Computed values

| compound | symmetry | system | method | result | expt. |
|---|---|---|---|---|---|
| hcp Ru | P63/mmc | - | BEEF-vdW | incompressibility 296 GPa | bulk modulus 320.8 GPa (300 K) |
| silver antimonate (AgSbO$_3$) | No. 227 | - | optB88-vdW | formation energy from the elements -1.1 eV/atom | - |
| LuCd$_4$O(BO$_3$)$_3$ | No. 8 | - | vdW-DF3-opt2 | lattice constant a 7.932 angstrom; b-axis length 15.755 angstrom; lattice constant c 3.447 angstrom; β angle 99.48 deg | - |
| Au2HfAl | Fm-3m | - | HSE06 | formation energy from the elements -0.5 eV/atom | - |
| cubic barium titanate | - | - | r2SCAN+D3 | theoretical smallest valence-to-conduction band separation at the same k-point 2.29 eV | band gap 3.41 eV (thermal gap from high-temperature equilibrium conductivity (above 600 C), conductivity minimum vs PO2) |
| potassium trimolybdate (K$_2$Mo$_3$O$_{10}$) | No. 15 | - | PBE+D3 | ε$_{inf}$ 3.29 | - |
| ottemannite tin sesquisulfide | No. 62 | - | HSEsol | theoretical energy gap 1.2 eV | band gap 1.1 eV |
| cubic europium(II) fluoride | - | - | BEEF-vdW | net magnetization 2.3 μ_B/atom | - |
| indium(I) iodide (InI) | No. 63 | at the r2SCAN+rVV10 geometry | PBE0 | theoretical smallest valence-to-conduction band separation at the same k-point 2.18 eV | - |
| L12 LuPd$_3$ | - | - | PBE0 | lattice constant a 4.065 angstrom | a = 4.036 Å (diffraction) |
| barium (Ba) | No. 229 | - | SCAN | aggregate shear modulus 5.69 GPa; E$_{iso}$ 13.9 GPa; isotropic Poisson ratio ν 0.221; C$_{11}$ 12.0 GPa; C$_{12}$ 6.4 GPa; C$_{13}$ 6.4 GPa | shear modulus 4.86 GPa, Young's modulus 12.8 GPa (bcc), Poisson's ratio 0.28 (A2, 298 K), C11 12.6 GPa (single crystal), C12 8 GPa (single crystal) |
| holmium nitride (HoN) | No. 225 | - | SCAN | volume 14 Å^3/atom | volume 14.44 Å³/atom (diffraction) |
| YCl3 | C2/m | - | PET-OMATPES (a learned potential that was trained on r2SCAN), at its own relaxed structure and not DFT's | formation energy from the elements -2.6 eV/atom | formation enthalpy -984 kJ/mol (298 K) |
| SnGeS$_3$ | No. 14 | - | rev-vdW-DF2 | theoretical energy gap 1.3 eV | band gap 2.23 eV |
| mullite-type BiMn$_2$O$_5$ | - | - | r2SCAN+D4 | C$_{33}$ 295 GPa; C$_{44}$ 85.4 GPa; C$_{66}$ 72.9 GPa | - |
| Ba$_3$Er$_2$P$_4$S$_{16}$ | No. 60 | - | r2SCAN0 | volume 25 Å^3/atom | volume 24.56 Å³/atom (293 K, diffraction) |
| KH3Se2O6 | Pbcn | - | LAK | volume 13 Å^3/atom | - |
| monoclinic copper(II) fluoride | - | - | PBE | formation energy from the elements -1.5 eV/atom | formation enthalpy -545.5 kJ/mol (single crystal, 298.15 K) |
| C | Fd-3m | - | OFR2 | incompressibility 433 GPa | bulk modulus 443 GPa (diamond) |
| Ti$_3$GeC$_2$ | No. 194 | - | BEEF-vdW | volume 12 Å^3/atom | - |
| pyrochlore Y2Ti2O7 | Fd-3m | - | r2SCAN0 | formation energy from the elements -3.7 eV/atom | formation enthalpy -3870 kJ/mol (powder, 298.15 K, oxide melt solution calorimetry) |
| Li$_3$Al$_2$ | No. 166 | - | PBE | volume 16 Å^3/atom | - |
| B1 zirconium nitride | - | - | LDA | incompressibility 285 GPa | bulk modulus 248 GPa |
| rhenium(VII) oxide (Re$_2$O$_7$) | No. 19 | - | MACE-MPA-0 (a learned potential that was trained on PBE), at its own relaxed structure and not DFT's | formation energy from the elements -1.4 eV/atom | formation enthalpy -1240.1 kJ/mol (298 K) |
| Ruddlesden-Popper Ba$_3$Zr$_2$S$_7$ | No. 136 | - | r2SCAN | lattice constant a 7.125 angstrom; lattice constant c 25.476 angstrom | a = 7.071, c = 25.418 Å (n=2 Ruddlesden-Popper, tetragonal, single crystal, 100 K, single-crystal X-ray diffraction) |
| rock-salt yttrium monosulfide | No. 225 | - | vdW-DF2 | lattice constant a 5.659 angstrom | a = 5.5 Å (NaCl structure) |
| orthorhombic dicalcium germanide | - | at the r²SCAN equilibrium geometry | r2SCANh | theoretical energy gap 1.0 eV | - |
| rhombohedral arsenic | - | - | r2SCAN+D3, Reuss's bound, as under hydrostatic pressure | incompressibility 29 GPa | bulk modulus 63.1 GPa (298 K) |
| ThMn12-type titanium beryllide | - | - | PBE | incompressibility 127 GPa | bulk modulus 123 GPa |
| potassium tungstate (K$_2$WO$_4$) | No. 12 | - | r2SCAN0 | lattice constant a 12.343 angstrom; b-axis length 6.082 angstrom; lattice constant c 7.511 angstrom; β angle 115.90 deg | a = 12.39, b = 6.105, c = 7.56 Å (crystal structure determination, on the paper's own axes) |
| dolomite CaMg(CO3)2 | R-3 | - | MS2 | C$_{33}$ 113 GPa; C$_{44}$ 41.4 GPa; C$_{66}$ 70.4 GPa | C33 115 GPa (Brillouin scattering), C44 39.8 GPa (ultrasonic) |
| cubic ceria | - | - | AM05 | C$_{33}$ 352 GPa; C$_{44}$ 57.1 GPa; C$_{66}$ 57.1 GPa | C44 60 GPa (Brillouin scattering) |